{"compound": "Ca2CuZn2P3", "space_group": "P63/mmc, #194", "method": "DFT-HSE06", "theoretical band-gap energy [eV]": 0.9}
{"compound": "MgCN2", "space_group": "R-3m, #166", "method": "DFT-HSE06", "theoretical band-gap energy [eV]": 5.1}
{"compound": "P2Cl4", "space_group": "P21/c, #14", "method": "evGW0", "theoretical band-gap energy [eV]": 4.2}
{"compound": "PbB2Se4", "space_group": "I422, #97", "method": "HSE06+D3", "theoretical band-gap energy [eV]": 2.6}
{"compound": "Fe5Al4Si", "space_group": "P4/mmm, #123", "system": "no spin", "method": "DFT-r2SCAN", "theoretical band-gap energy [eV]": 0.0}
{"compound": "Ag2MgSnSe4", "space_group": "P-42m, #111", "method": "DFT-HSE06", "theoretical band-gap energy [eV]": 0.9}
{"compound": "L21-Ni2TiAl", "experiment": "band gap 0 eV (Heusler, a metal, no gap)", "method": "DFT-r2SCAN", "theoretical band-gap energy [eV]": 0.0}
{"compound": "SrCa(O2)2", "space_group": "C2, #5", "method": "DFT-HSE06", "theoretical band-gap energy [eV]": 5.1}
{"compound": "Zn2InPN4", "space_group": "Pmn21, #31", "method": "r2SCAN+rVV10", "theoretical band-gap energy [eV]": 1.9}
{"compound": "ZrWO4", "space_group": "P2/c", "method": "DFT-HSE06", "theoretical band-gap energy [eV]": 1.5}
{"compound": "AgAlS2", "space_group": "P3m1", "experiment": "AgAlS2 (I-42d): band gap 3.19 eV (single crystal, 300 K, thermoreflectance)", "method": "DFT-HSE06", "theoretical band-gap energy [eV]": 2.9}
{"compound": "Zn2Si2As3P", "space_group": "C2, #5", "method": "GW (G₀W₀@r2SCAN)", "theoretical band-gap energy [eV]": 2.0}
{"compound": "AgCd2InSe4", "space_group": "I-42m, #121", "method": "DFT-HSE06", "theoretical band-gap energy [eV]": 1.2}
{"compound": "La2Co2O3Se2", "space_group": "I4/mmm, #139", "experiment": "optical gap 1.4 eV (powder, absorption onset)", "method": "DFT-HSE06", "theoretical band-gap energy [eV]": 2.7}
{"compound": "BaSi2B2O8", "space_group": "Pnma", "method": "DFT-HSE06", "theoretical band-gap energy [eV]": 7.5}
{"compound": "BaSrO2", "space_group": "R-3m, #166", "method": "DFT-HSE06", "theoretical band-gap energy [eV]": 4.0}
{"compound": "AgCuHgSnS4", "space_group": "I-4", "method": "DFT-HSE06", "theoretical band-gap energy [eV]": 0.8}
{"compound": "Ag2Ga2Se3S", "space_group": "C2, #5", "system": "start: HSE06", "method": "GW (G₀W₀@HSE06)", "theoretical band-gap energy [eV]": 2.0}
{"compound": "AlZrTaO6", "space_group": "P42nm", "method": "DFT-HSE06", "theoretical band-gap energy [eV]": 4.4}
{"compound": "CaNbO4", "space_group": "P-1, #2", "method": "HSEsol", "theoretical band-gap energy [eV]": 4.8}
{"compound": "LiSr2Nb3O10", "space_group": "I-4m2, #119", "method": "GW (G₀W₀@r2SCAN)", "theoretical band-gap energy [eV]": 3.4}
{"compound": "CdBe2Se3", "space_group": "Fdd2, #43", "method": "DFT-HSE06", "theoretical band-gap energy [eV]": 3.3}
{"compound": "LiCrSnO4", "space_group": "Imma, #74", "method": "DFT-HSE06", "theoretical band-gap energy [eV]": 4.1}
{"compound": "K2CN2", "space_group": "C2/m, #12", "method": "DFT-HSE06", "theoretical band-gap energy [eV]": 4.7}
{"compound": "Ba3Ge4P6", "space_group": "P21/m, #11", "method": "DD-r2SCANH with spin-orbit coupling", "theoretical band-gap energy [eV]": 1.2}
{"compound": "Li2BaSiTe4", "space_group": "I-42m, #121", "method": "DFT-HSE06", "theoretical band-gap energy [eV]": 1.4}
{"compound": "CsLi2Sb", "space_group": "Fm-3m, #225", "method": "DFT-HSE06", "theoretical band-gap energy [eV]": 1.2}
{"compound": "EuSnI4", "space_group": "P21, #4", "method": "DFT-HSE06", "theoretical band-gap energy [eV]": 2.7}
{"compound": "RuSn", "space_group": "P213, #198", "method": "DFT-HSE06", "theoretical band-gap energy [eV]": 0.4}
{"compound": "SrTeO3", "space_group": "P21/m", "method": "DFT-HSE06", "theoretical band-gap energy [eV]": 3.1}
{"compound": "bridgmanite (MgSiO3)", "experiment": "MgSiO3 (enstatite, Pbca): band gap 8.8 eV (300 K, normal-incidence specular reflectance)", "method": "GW (G₀W₀@r2SCAN)", "theoretical band-gap energy [eV]": 9.5}
{"compound": "KPN2", "space_group": "I-42d, #122", "method": "DFT-HSE06", "theoretical band-gap energy [eV]": 5.3}